LiGeSe2 (space group P-1, triclinic) was studied in r²SCAN+SOC, where its r2SCAN band gap with spin-orbit coupling equals 1.54 eV. In the lab, it shows a band gap of 2.08 eV (UV-visible-NIR diffuse reflectance). Within r²SCAN+SOC, Rh2ZnSe4 (space group Fd-3m, cubic) is found to have a r2SCAN band gap with spin-orbit coupling of 0.60 eV. Within r²SCAN+SOC, InPbLiCl6 (space group P-31c, trigonal) is found to have a r2SCAN band gap with spin-orbit coupling of 3.23 eV. Within r²SCAN+SOC, Na2TaPN4 (space group I-4) is found to have a r2SCAN band gap with spin-orbit coupling of 3.23 eV. Within r²SCAN+SOC, ThYbSi2O7 (space group C2, monoclinic) is found to have a r2SCAN band gap with spin-orbit coupling of 0.00 eV. Within r²SCAN+SOC, BiAgFr2Br6 (space group Fm-3m, cubic) is found to have a r2SCAN band gap with spin-orbit coupling of 1.35 eV. Within r²SCAN+SOC, TeSe (space group P1, triclinic) is found to have a r2SCAN band gap with spin-orbit coupling of 0.53 eV. As measured, Se0.5Te0.5 (alloy, P3121) has an optical gap of 0.75 eV (approximate, nominal composition, optical absorption). Within r²SCAN+SOC, CsTaCl2F4 (space group P42/mcm) is found to have a r2SCAN band gap with spin-orbit coupling of 4.62 eV. AgYSr2S4 (space group P2/m, monoclinic) was studied in r²SCAN+SOC, where its r2SCAN band gap with spin-orbit coupling equals 1.25 eV. Bi2SnPbRb2 (space group P3m1, trigonal) was studied in r²SCAN+SOC, where its r2SCAN band gap with spin-orbit coupling equals 0.00 eV. Within r²SCAN+SOC, Tl6Br5F (space group C2/m) is found to have a r2SCAN band gap with spin-orbit coupling of 1.91 eV. Within r²SCAN+SOC, ordered BaTe0.8Se0.2 (space group Immm, orthorhombic) is found to have a r2SCAN band gap with spin-orbit coupling of 1.73 eV.